First-principles data

MoN2 [P63/mmc] / r2SCAN+rVV10 / V/N 9 Å^3/atom
Ag2 Mo1 Ta4 W1 [Amm2, No. 38] / PET-OMAD-S (machine-learned potential) / V/N 17 Å^3/atom
Ba1 Pt1 Si1 Sn2 [I4mm, No. 107] / optB86b-vdW / V/N 24 Å^3/atom
Cs2 Nb1 Rb1 Se3 Te1 [Cm, No. 8] / DFT-HSE06 / V/N 42 Å^3/atom
Ag1 Cu1 Hf1 [I4mm, No. 107] / BEEF-vdW / V/N 17 Å^3/atom
Ag1 Ga4 In1 S3 Se4 Te1 [Cm, No. 8] / DFT-PBEsol / V/N 24 Å^3/atom
L21 MnCo2Al, +1.2% biaxial strain in the (111) plane / DFT-PBEsol / V/N 11 Å^3/atom
Br2 Cs1 In1 [R-3m, No. 166], +0.75% biaxial strain in the (0001) plane / LAK / V/N 44 Å^3/atom
Al2 B1 Ga1 N4 [I-42m, No. 121], at 3 GPa / rMS-RPBEl / V/N 9 Å^3/atom
Ba2 O4 Y1 [I4/mmm, No. 139] / DFT-PBEsol / V/N 18 Å^3/atom
Al1 F6 Rh1 [R-3, No. 148], -1.5% uniaxial strain along [1-100] / DFT-r2SCAN / V/N 11 Å^3/atom
Cu1 O1 Pd1 Sb1 [P4/nmm, No. 129] / DFT-HSE06 / V/N 18 Å^3/atom
PbZn3Se3Te [P3m1] / BEEF-vdW / V/N 29 Å^3/atom
Mg2 O1 S3 Zr1 [Cm, No. 8] / optPBE-vdW / V/N 21 Å^3/atom
Al3 Ga2 In1 Sb6 [P3m1, No. 156], at 4 GPa / HSEsol / V/N 28 Å^3/atom
Br6 Mo1 [P-31m, No. 162], at 3 GPa / PET-MAD-S 1.6+D3(BJ) (machine-learned potential) / V/N 25 Å^3/atom
Al2 B2 Ca1 O7 [R32, No. 155] / PET-MAD-S 1.6 (machine-learned potential) / V/N 13 Å^3/atom
sphalerite (ZnS), -3% biaxial strain in the (111) plane / DFT-r2SCAN / V/N 19 Å^3/atom [measured: unstrained ZnS (F-43m): volume = 20.51 Å³/atom (diffraction)]
Al2 Cr7 [P-3m1, No. 164] / DFT-PBEsol / V/N 12 Å^3/atom
Ge1 Hg1 In2 Sr1 [I4mm, No. 107], -1.6% biaxial strain in the (110) plane / PET-MAD-S 1.6 (machine-learned potential) / V/N 26 Å^3/atom
TeO2 [Fdd2], +1% biaxial strain in the (001) plane / DFT-PBEsol / V/N 16 Å^3/atom [measured: unstrained TeO2 (P41212): volume = 14.70 Å³/atom (diffraction)]
K3 Rb1 S2 [P-4m2, No. 115] / DFT-r2SCAN / V/N 35 Å^3/atom
Nb1 Pd1 Ta2 [P4/mmm, No. 123] / vdW-DF-cx / V/N 17 Å^3/atom
C2 Si2 Ti3 V1 [Pmm2, No. 25] / r2SCAN+SOC / V/N 13 Å^3/atom
Cu1 S1 Se2 Sn1 Y1 [Cc, No. 9] / BEEF-vdW / V/N 25 Å^3/atom
HfV5 [P-3m1] / DFT-r2SCAN / V/N 15 Å^3/atom
Al1 Cd1 In2 Pt2 [P-4m2, No. 115] / DFT-PBEsol / V/N 20 Å^3/atom
Cd5 S4 Se1 [R3m, No. 160], at 4 GPa / PET-OMat-S (machine-learned potential) / V/N 25 Å^3/atom
Bi2 O2 S1 [Pnnm, No. 58], +0.5% uniaxial strain along [001] / DFT-HSE06 / V/N 18 Å^3/atom
As3 Ga2 In2 P1 [C2, No. 5] / DFT-PBEsol / V/N 25 Å^3/atom
As2 Ge1 Te4 [R-3m, No. 166], +1.2% biaxial strain in the (0001) plane / r2SCAN+rVV10+SOC / V/N 28 Å^3/atom
Al1 Fe1 Mn1 [P4/nmm, No. 129] / DFT-HSE06 (remark: doubtful) / V/N 14 Å^3/atom